Simulation summary

| Compound | Symmetry | System | Functional | Remark | Result | lab value |
|---|---|---|---|---|---|---|
| trigonal Ir₂CoLa₆Ba₃ | P3̄1m | - | MACE-MPA-0 (machine-learned potential) | - | cell volume per atom 39.2 Å³/atom | - |
| triclinic K₂H₄CoTe₂O₁₀ | P1̄ | - | DFT (PBEsol) | doubtful | cell volume per atom 13.0 Å³/atom | - |
| orthorhombic NbCr₂TiO₈ | C222 | 3 GPa | DFT (PBEsol) | - | electronic density of states near the Fermi level (within about 0.4 eV) 0.302 states/eV per atom; spin polarization ratio near the Fermi energy 98.06 %; largest local spin magnetic moment μ_spin 2.343 μB | - |
| orthorhombic SnZnPb₂S₄ | Pmm2 | - | r2SCAN meta-GGA | - | formation energy per atom -0.54 eV per atom | - |
| hexagonal NiMn₄C₂As | P6̄m2 | +0.8% (112̄0) biaxial strain | DFT (PBEsol) | - | electronic density of states near the Fermi level (within about 0.2 eV) 0.735 states/eV per atom; spin polarization ratio near the Fermi energy -11.46 %; largest local spin magnetic moment μ_spin 2.070 μB; strain energy per atom 1.359 meV atom⁻¹; avg. in-plane stress (+ = tension) 2.650 GPa | - |
| C20H12I2N4O4 | Cc | - | DFT-LDA | - | directional harmonic mean hole mass ⟨1/mh*⟩⁻¹ 1.382 m0 | - |
| Cd2Ge2Sb3P | C2 | - | r2SCAN meta-GGA | doubtful: the gap is so narrow that the bands may be crossed or inverted | computed bandgap energy 0.06 eV | - |
| 36H-SiC | P3m1 | +2.25% shear, axes [0001] and [112̄0] | PET-MAD-S 1.6+D3(BJ) (machine-learned potential) | - | strain energy per atom 2.346 meV atom⁻¹; shearing stress (τ) 3.322 GPa | - |
| rhombohedral CB₄Cl₆O | R3m | - | optB88-vdW | - | cell volume per atom 20.5 Å³/atom | volume 22.69 Å³/atom (292 K, diffraction) |
| Li2ReO3 | R-3c | - | DFT (PBEsol) | not the ground state | magnetization M 0.12 Bohr magnetons per atom | - |
| tetragonal AgZr₂Hf | P4/mmm | +2% (110) biaxial strain | r2SCAN meta-GGA | - | unit cell dimension a 3.180 Å; c-axis lattice parameter 8.588 Å; crystal density 8.971 g/cm³; ⟨dNN⟩ 3.051 Å; shortest bond length from Ag to its first coordination sphere 3.029 Å; longest Ag–neighbour distance in the first coordination sphere 3.180 Å | - |
| YZrTiNi9 | R3m | - | DFT (PBEsol) | - | electronic density of states near the Fermi level (within about 0.4 eV) 1.075 states/eV per atom | - |
| NaAgO2 | Cmcm | - | SevenNet-l3i5 (machine-learned potential) | without LO-TO splitting | highest-frequency Γ mode without LO–TO splitting 578 cm⁻¹ | - |
| Nb3Co4Ag | P3m1 | - | r2SCAN meta-GGA | - | electronic density of states near the Fermi level (within about 0.2 eV) 0.977 states/eV per atom; spin polarization ratio near the Fermi energy -42.93 %; largest local spin magnetic moment μ_spin 1.991 μB | - |
| triclinic C₁₆H₃₀Si₂ | P1̄ | - | r2SCAN+D3(BJ) | without LO-TO splitting | highest-frequency Γ mode without LO–TO splitting 3129 cm⁻¹ | - |
| A-type Ce₂O₃ | - | - | MS-PBEl | - | spin polarization ratio near the Fermi energy 100 %; largest local spin magnetic moment μ_spin 0.873 μB | - |
| BaSrMg2In6 | C222 | -4.5% biaxial strain in the (001) plane, other dimensions held | TM | - | electronic density of states near the Fermi level (within about 0.2 eV) 0.304 states/eV per atom | - |
| SrCuCl4 | I4/mcm | - | DFT (PBEsol) | - | largest local spin magnetic moment μ_spin 0.467 μB | - |
| orthorhombic Ga₂ZnO₄ | Cmcm | - | SevenNet-0 (machine-learned potential) | - | formation energy per atom -1.65 eV per atom | - |
| rhombohedral W₅Ta₂ | R3̄m | - | DFT (PBEsol) | - | cell volume per atom 16.1 Å³/atom | - |
| orthorhombic GaAlNAs | Pmm2 | - | DFT-LDA | - | electronic density of states near the Fermi level (within about 0.4 eV) 0.140 states/eV per atom | - |
| ZrRh4Ga3 | R-3m | -2% biaxial strain in the (0001) plane | r2SCAN meta-GGA | - | out-of-plane strain normal to (0001) 2.401 % | - |
| monoclinic As₂SSe₂ | C2/m | 0.5 GPa | r2SCAN+D3(BJ) | - | unit cell dimension a 13.49 Å; cell parameter along the b axis 3.666 Å; c-axis lattice parameter 9.352 Å; crystal density 4.908 g/cm³; ⟨dNN⟩ 2.399 Å; shortest bond length from S to its first coordination sphere 2.314 Å | - |
| W5MoN6 | P3m1 | +2% biaxial strain in the (0001) plane | MACE-MPA-0 (machine-learned potential) | - | cell volume per atom 12.0 Å³/atom | - |